Simulation summary

Compound & Space group & System & Functional & Remark & Result & expt. \\
\hline
La4Zn4Al3In & Pm & -2.25% uniaxial strain along [100] & DFT (PBEsol) & - & density of electronic states g(E) within roughly 0.4 eV on either side of the Fermi level 0.627 states/eV per atom; strain energy 2.920 meV atom⁻¹; uniaxial normal stress (compression negative) -1.811 GPa & - \\
Ni2In-type CaH2 & P63/mmc & started as Cmcm & OFR2 & - & strong-absorption edge at α = 10 × 10⁴ cm⁻¹ 2.769 eV; reflectance R at λ = 589 nm 17.97 %; 589 nm refractive index 2.472; absorption index k at 589 nm 0.000; 193 nm refractive index 1.140; absorption index k at 193 nm 1.572 & - \\
KSeO4 & No. 2 & uniaxial [100] strain of +2.25%, laterally clamped & HSE06 hybrid DFT & - & average nearest-neighbor distance 1.773 Å; shortest center-to-vertex distance in the O coordination polyhedron 1.449 Å; maximum first-shell bond length around oxygen 1.616 Å & - \\
CrV2MoO6 & R3 & -2.4% biaxial strain in the (0001) plane & DFT (PBEsol) & - & density of electronic states g(E) within roughly 0.2 eV on either side of the Fermi level 0.564 states/eV per atom; spin polarization near E_F -9.65 %; largest single-site spin moment (m_max) 1.881 μB; strain energy 10.08 meV atom⁻¹; mean biaxial stress (tension positive) -7.178 GPa & - \\
Ni3B2 & No. 71 & uniaxially strained by -1% along [001] & MS-PBEl & - & density of electronic states g(E) within roughly 0.2 eV on either side of the Fermi level 0.372 states/eV per atom & - \\
BaIn2Te4 & I422 & - & DFT (PBEsol) & - & formation energy per atom -0.74 eV per atom & - \\
Pt7Pd & Fm-3m & at 3 GPa & DFT (PBEsol) & - & volume 14.7 Å³/atom & - \\
Mg2Ge2P3As & No. 6 & uniaxially strained by -3% along [001] & HSE06 hybrid DFT & - & strain energy 4.744 meV atom⁻¹; uniaxial normal stress (compression negative) -2.211 GPa & - \\
Sc2SbTe & Pmmn & - & r2SCAN+D3(BJ)-ATM & - & formation energy per atom -1.31 eV per atom & - \\
Li2ThBi2 & No. 164 & - & r2SCAN meta-GGA & - & volume 28.7 Å³/atom & - \\
BeCu2GeS4 & No. 82 & (001) plane strained biaxially by -0.5% & HSE06 hybrid DFT & - & a-axis length 5.220 Å; unit cell dimension c 10.11 Å; ρ 4.061 g/cc; average nearest-neighbor distance 2.175 Å; shortest center-to-vertex distance in the Be coordination polyhedron 2.109 Å; maximum first-shell bond length around beryllium 2.109 Å & - \\
V6PdGa & No. 200 & - & LAK & doubtful: it includes the strain energy of another functional's geometry & formation energy per atom -0.13 eV per atom & - \\
InBN2 & No. 160 & - & AM05 & - & average electron effective mass 0.18 m₀ & - \\
dimagnesium silicate (Mg2SiO4) & No. 164 & (0001) plane strained biaxially by -0.8% & DFT (PBEsol) & - & volume 10.3 Å³/atom & unstrained Mg2SiO4 (Pnma): volume = 10.31 Å³/atom (77 K, diffraction) \\
GaAl3P2Sb2 & No. 38 & - & DFT (PBEsol) & without LO-TO splitting & ω_max(Γ) 390 cm⁻¹ & - \\
Fe3Pt2Pd3 & No. 115 & cell parameters taken from Fe3Pt2Ni3 & DFT (PBEsol) & - & calculated bandgap energy 0.00 eV & - \\